At the SCAN+rVV10 level, VO2 (Fm-3m) shows a mean atomic volume of 8.7 Å³/atom. In the lab, VO2 (P21/c) shows a volume of 9.79 Å³/atom (diffraction).

At the HSE06 hybrid DFT level, Ca2InGaAs2 (P4mm) (at 3 GPa) shows a mean atomic volume of 24.6 Å³/atom.